Formula; Symmetry; System; Theory; Result; measured
ZrSc2B6; R-3m; -; PET-OMAD-S (machine-learned potential); "Hill-averaged shear modulus GH 191.2 GPa; aggregate Young's modulus Y (VRH) 431.8 GPa; ω_max(Γ) of the simulation cell 775.4 cm-1; alloy formation enthalpy from the P6/mmm parent compounds ZrB2 and ScB2 -14.57 meV atom⁻¹; Voigt-Reuss-Hill Poisson ratio ν_VRH 0.129; longitudinal sound speed in the polycrystalline material 9.897 km/s"; -
TiTaRu2; P4/mmm, #123; -; PET-OMat-S (machine-learned potential); "Hill-averaged shear modulus GH 73.70 GPa; aggregate Young's modulus Y (VRH) 199.4 GPa; elastic constant C11 327.3 GPa; elastic constant C12 153.7 GPa; elastic constant C13 194.4 GPa; elastic constant C33 288.6 GPa"; -
KTaO3; Pm-3m; at 2 GPa; PET-OMAD-S (machine-learned potential); "Hill-averaged shear modulus GH 122.7 GPa; aggregate Young's modulus Y (VRH) 306.0 GPa; elastic constant C11 448.3 GPa; elastic constant C12 78.08 GPa; elastic constant C44 92.64 GPa; Voigt-Reuss-Hill Poisson ratio ν_VRH 0.247"; "KTaO3 (Pm-3m) at ambient pressure: shear modulus = 124 GPa, Young's modulus = 316 GPa, C11 = 393.6 GPa, Poisson's ratio = 0.27; KTaO3 (cubic, Pm-3m) at ambient pressure: C12 = 103 GPa (single crystal, 298 K), C44 = 109 GPa (single crystal, 298 K)"
delta′-NbN; P63/mmc; -; PET-OMAD-S (machine-learned potential); "Hill-averaged shear modulus GH 171.6 GPa; aggregate Young's modulus Y (VRH) 430.9 GPa; elastic constant C11 504.7 GPa; elastic constant C12 194.7 GPa; elastic constant C13 178.5 GPa; elastic constant C33 534.9 GPa"; "NbN (hexagonal epsilon-NbN, P63/mmc): shear modulus = 200.5 GPa (ceramic, 300 K, ultrasonic interferometry); NbN (ε, hexagonal, P63/mmc): Young's modulus = 480 GPa"
CdGeN2; R-3m, #166; -; PET-MAD-S 1.6 (machine-learned potential); "Hill-averaged shear modulus GH 83.15 GPa; aggregate Young's modulus Y (VRH) 218.7 GPa; elastic constant C11 346.8 GPa; elastic constant C12 139.5 GPa; elastic constant C13 104.9 GPa; elastic constant C33 384.7 GPa"; -
CuAu-ordered Ga2AsP; -; -; PET-OMAD-S (machine-learned potential); "Hill-averaged shear modulus GH 40.89 GPa; aggregate Young's modulus Y (VRH) 103.0 GPa; ω_max(Γ) of the simulation cell 339.8 cm-1; alloy formation enthalpy from the F-43m parent compounds GaAs and GaP 6.064 meV atom⁻¹; Voigt-Reuss-Hill Poisson ratio ν_VRH 0.260; longitudinal sound speed in the polycrystalline material 5.141 km/s"; -
L12 AuCu3; -; 8 GPa; PET-OMAD-S (machine-learned potential); "Hill-averaged shear modulus GH 61.83 GPa; aggregate Young's modulus Y (VRH) 168.2 GPa; elastic constant C11 249.2 GPa; elastic constant C12 177.1 GPa; elastic constant C44 88.76 GPa; Voigt-Reuss-Hill Poisson ratio ν_VRH 0.361"; "AuCu3 (Pm-3m) at ambient pressure: C12 = 138.3 GPa (single crystal); AuCu3 (fcc, Fm-3m) at ambient pressure: Young's modulus = 114.74 GPa (polycrystal); AuCu3 (fcc, Pm-3m) at ambient pressure: C11 = 190.7 GPa (single crystal, ordered), C44 = 66.3 GPa (single crystal, ordered)"
delta-HfN; -; 6 GPa; PET-OMAD-S (machine-learned potential); "Hill-averaged shear modulus GH 163.0 GPa; aggregate Young's modulus Y (VRH) 405.6 GPa; elastic constant C11 624.1 GPa; elastic constant C12 84.58 GPa; elastic constant C44 114.8 GPa; Voigt-Reuss-Hill Poisson ratio ν_VRH 0.244"; "HfN (Fm-3m) at ambient pressure: C11 = 679 GPa (295 K, neutron scattering); HfN (NaCl type, Fm-3m) at ambient pressure: Young's modulus = 464 GPa; HfN (cubic, Fm-3m) at ambient pressure: shear modulus = 202 GPa, Poisson's ratio = 0.25; HfN (rock salt, Fm-3m) at ambient pressure: C12 = 119 GPa, C44 = 150 GPa"
Mg4Ni3AgSb4; P-43m, #215; -; PET-OMAD-S (machine-learned potential); "Hill-averaged shear modulus GH 40.14 GPa; aggregate Young's modulus Y (VRH) 103.2 GPa; ω_max(Γ) of the simulation cell 262.8 cm-1; alloy formation enthalpy from the F-43m parent compounds MgNiSb and MgAgSb 5.783 meV atom⁻¹; Voigt-Reuss-Hill Poisson ratio ν_VRH 0.285; longitudinal sound speed in the polycrystalline material 4.611 km/s"; -
Zn2SeO; P-4m2, #115; -; PET-OMAD-S (machine-learned potential); "Hill-averaged shear modulus GH 29.20 GPa; aggregate Young's modulus Y (VRH) 79.15 GPa; ω_max(Γ) of the simulation cell 398.1 cm-1; Voigt-Reuss-Hill Poisson ratio ν_VRH 0.355; longitudinal sound speed in the polycrystalline material 4.767 km/s; transverse acoustic velocity vT in polycrystalline form 2.260 km/s"; -
VWCN; R3m, #160; -; PET-MAD-S 1.6 (machine-learned potential); "Hill-averaged shear modulus GH 118.2 GPa; aggregate Young's modulus Y (VRH) 310.0 GPa; elastic constant C11 432.2 GPa; elastic constant C12 208.7 GPa; elastic constant C13 188.3 GPa; elastic constant C33 432.2 GPa"; -
B2NP; P3m1; +2.4% uniaxial strain along [1-100]; PBEsol; "Hill-averaged shear modulus GH 176.7 GPa; aggregate Young's modulus Y (VRH) 412.5 GPa; strain energy 6.160 meV atom⁻¹; uniaxial stress σ (positive in tension) 8.980 GPa; Voigt-Reuss-Hill Poisson ratio ν_VRH 0.167; longitudinal sound speed in the polycrystalline material 11.89 km/s"; -
B2 RbBr; -; -; PBEsol; "Hill-averaged shear modulus GH 9.87 GPa; aggregate Young's modulus Y (VRH) 24.85 GPa; elastic constant C11 37.40 GPa; elastic constant C12 7.04 GPa; elastic constant C44 7.35 GPa"; "RbBr (Fm-3m): Young's modulus = 17 GPa (polycrystal, 298 K); RbBr (rock salt, Fm-3m): shear modulus = 6.35 GPa (single crystal, 300 K, Hill average of measured single-crystal constants, ultrasonic pulse)"
WSiC2; P3m1, #156; -; PET-MAD-S 1.6 (machine-learned potential); "Hill-averaged shear modulus GH 106.5 GPa; aggregate Young's modulus Y (VRH) 278.7 GPa; elastic constant C11 404.7 GPa; elastic constant C12 160.1 GPa; elastic constant C13 135.1 GPa; elastic constant C33 513.3 GPa"; -
Al4As3P; P-43m, #215; -; GFN1-xTB (tight binding); "Hill-averaged shear modulus GH 30.47 GPa; aggregate Young's modulus Y (VRH) 79.60 GPa; ω_max(Γ) of the simulation cell 386.3 cm-1; alloy formation enthalpy from the F-43m parent compounds AlAs and AlP -20.07 meV atom⁻¹; Voigt-Reuss-Hill Poisson ratio ν_VRH 0.306; Vickers hardness (empirical model) 4.600 GPa"; -
antifluorite Rb2Se; Fm-3m; +1.2% biaxial strain in the (001) plane; PBEsol; "Hill-averaged shear modulus GH 6.97 GPa; aggregate Young's modulus Y (VRH) 18.00 GPa; strain energy 1.066 meV atom⁻¹; average in-plane normal stress (+ tensile, − compressive) 0.347 GPa; Voigt-Reuss-Hill Poisson ratio ν_VRH 0.292"; -
TiTaCu2; Pmmm, #47; -; PET-OMat-S (machine-learned potential); "Hill-averaged shear modulus GH 39.61 GPa; aggregate Young's modulus Y (VRH) 108.6 GPa; Voigt-Reuss-Hill Poisson ratio ν_VRH 0.370; longitudinal sound speed in the polycrystalline material 4.375 km/s; transverse acoustic velocity vT in polycrystalline form 1.984 km/s; Debye temperature (elastic) 272.0 K"; -
θ-Al2Cu; I4/mcm, #140; 6 GPa; PET-OMAD-S (machine-learned potential); "Hill-averaged shear modulus GH 42.32 GPa; aggregate Young's modulus Y (VRH) 114.5 GPa; elastic constant C11 183.8 GPa; elastic constant C12 104.7 GPa; elastic constant C13 98.04 GPa; elastic constant C33 196.2 GPa"; Al2Cu (I4/mcm) at ambient pressure: shear modulus = 41.4 GPa (4.2 K, ultrasonic pulse-echo), Young's modulus = 103 GPa
gamma-CuI; F-43m, #216; -; GFN1-xTB (tight binding); "Hill-averaged shear modulus GH 16.99 GPa; aggregate Young's modulus Y (VRH) 46.07 GPa; elastic constant C11 66.54 GPa; elastic constant C12 46.50 GPa; elastic constant C44 24.20 GPa; Voigt-Reuss-Hill Poisson ratio ν_VRH 0.356"; C11 = 45.1 GPa (sphalerite), C12 = 30.7 GPa (sphalerite), C44 = 18.2 GPa (sphalerite)
LiZnGe; P63mc, #186; -; MACE-MPA-0 (machine-learned potential); "Hill-averaged shear modulus GH 16.73 GPa; aggregate Young's modulus Y (VRH) 44.89 GPa; elastic constant C11 102.6 GPa; elastic constant C12 49.82 GPa; elastic constant C13 38.69 GPa; elastic constant C33 38.98 GPa"; -
Be2TeSe; P-4m2, #115; -; LDA; "Hill-averaged shear modulus GH 49.04 GPa; aggregate Young's modulus Y (VRH) 120.2 GPa; ω_max(Γ) of the simulation cell 604.7 cm-1; Voigt-Reuss-Hill Poisson ratio ν_VRH 0.226; longitudinal sound speed in the polycrystalline material 5.293 km/s; transverse acoustic velocity vT in polycrystalline form 3.151 km/s"; -
antiperovskite Sr3NSb; -; -; PBEsol; "Hill-averaged shear modulus GH 41.20 GPa; aggregate Young's modulus Y (VRH) 97.13 GPa; elastic constant C11 110.2 GPa; elastic constant C12 20.47 GPa; elastic constant C44 38.94 GPa"; -
CuWAl6; P4/mmm, #123; -; EAM (force field); "Hill-averaged shear modulus GH 33.58 GPa; aggregate Young's modulus Y (VRH) 88.99 GPa; elastic constant C11 122.0 GPa; elastic constant C12 76.13 GPa; elastic constant C13 67.97 GPa; elastic constant C33 101.5 GPa"; -
zircon-type LuPO4; I41/amd; at 3 GPa; PBEsol; "Hill-averaged shear modulus GH 74.25 GPa; aggregate Young's modulus Y (VRH) 195.0 GPa; elastic constant C11 327.9 GPa; elastic constant C12 42.30 GPa; elastic constant C13 114.5 GPa"; LuPO4 (I41/amd) at ambient pressure: shear modulus = 73.3 GPa (Hill average of elastic constants measured by Brillouin scattering), Young's modulus = 192.1 GPa (Hill average of elastic constants measured by Brillouin scattering), C11 = 320 GPa (Brillouin scattering), C12 = 36 GPa (Brillouin scattering), C13 = 115 GPa (Brillouin scattering)
In2AlSbAs2; I-4m2, #119; -; PBEsol; "Hill-averaged shear modulus GH 26.16 GPa; aggregate Young's modulus Y (VRH) 67.70 GPa; elastic constant C11 96.29 GPa; elastic constant C12 27.80 GPa; elastic constant C13 42.73 GPa; elastic constant C33 74.20 GPa"; -
YScAlN3; P3m1, #156; (0001) in-plane biaxial strain of -3%; PBEsol; "Hill-averaged shear modulus GH 146.8 GPa; aggregate Young's modulus Y (VRH) 366.8 GPa; elastic constant C11 442.3 GPa; elastic constant C12 163.8 GPa; elastic constant C13 118.6 GPa; elastic constant C33 506.4 GPa"; -
Ni3AgIn2; P-6m2, #187; -; MACE-MPA-0 (machine-learned potential); "Hill-averaged shear modulus GH 40.82 GPa; aggregate Young's modulus Y (VRH) 106.5 GPa; elastic constant C11 166.4 GPa; elastic constant C12 79.10 GPa; elastic constant C13 42.29 GPa; elastic constant C33 163.5 GPa"; -
GeS; R3m; -; PBEsol; "Hill-averaged shear modulus GH 38.70 GPa; aggregate Young's modulus Y (VRH) 93.13 GPa; elastic constant C11 126.6 GPa; elastic constant C12 28.47 GPa; elastic constant C13 32.51 GPa; elastic constant C33 58.86 GPa"; -
zinc-blende BP; F-43m; -; PBEsol; "Hill-averaged shear modulus GH 163.6 GPa; aggregate Young's modulus Y (VRH) 371.1 GPa; elastic constant C11 346.0 GPa; elastic constant C12 80.71 GPa; elastic constant C44 188.1 GPa"; shear modulus = 157 GPa (polycrystal, derived from nanoindentation modulus and X-ray bulk modulus), Young's modulus = 362 GPa (polycrystal, nanoindentation), C11 = 315 GPa (293 K), C12 = 100 GPa (293 K), C44 = 160 GPa (293 K)
hcp Lu; -; 0.5 GPa; PET-OMAD-S (machine-learned potential); "Hill-averaged shear modulus GH 27.54 GPa; aggregate Young's modulus Y (VRH) 69.66 GPa; elastic constant C11 90.84 GPa; elastic constant C12 33.42 GPa; elastic constant C13 23.72 GPa; elastic constant C33 100.9 GPa"; "Lu (P63/mmc) at ambient pressure: shear modulus = 27.1 GPa, Young's modulus = 68.5 GPa (single crystal, Hill average of measured single-crystal constants), C11 = 86.23 GPa (single crystal, ultrasonic), C12 = 32 GPa (single crystal, ultrasonic), C33 = 80.86 GPa (single crystal, ultrasonic); Lu (hcp, P63/mmc) at ambient pressure: C13 = 28 GPa (single crystal, 300 K)"
Ti3NbH8; Pm-3m, #221; -; PET-OMAD-S (machine-learned potential); "Hill-averaged shear modulus GH 8.89 GPa; aggregate Young's modulus Y (VRH) 26.11 GPa; ω_max(Γ) of the simulation cell 1360 cm-1; alloy formation enthalpy from the Fm-3m parent compounds TiH2 and NbH2 -7.368 meV atom⁻¹; Voigt-Reuss-Hill Poisson ratio ν_VRH 0.469; longitudinal sound speed in the polycrystalline material 5.714 km/s"; -
Sc3AlN4; I4/mmm, #139; -; PET-OMAD-S (machine-learned potential); "Hill-averaged shear modulus GH 163.1 GPa; aggregate Young's modulus Y (VRH) 390.4 GPa; elastic constant C11 406.1 GPa; elastic constant C12 103.7 GPa; elastic constant C13 120.2 GPa; elastic constant C33 431.9 GPa"; -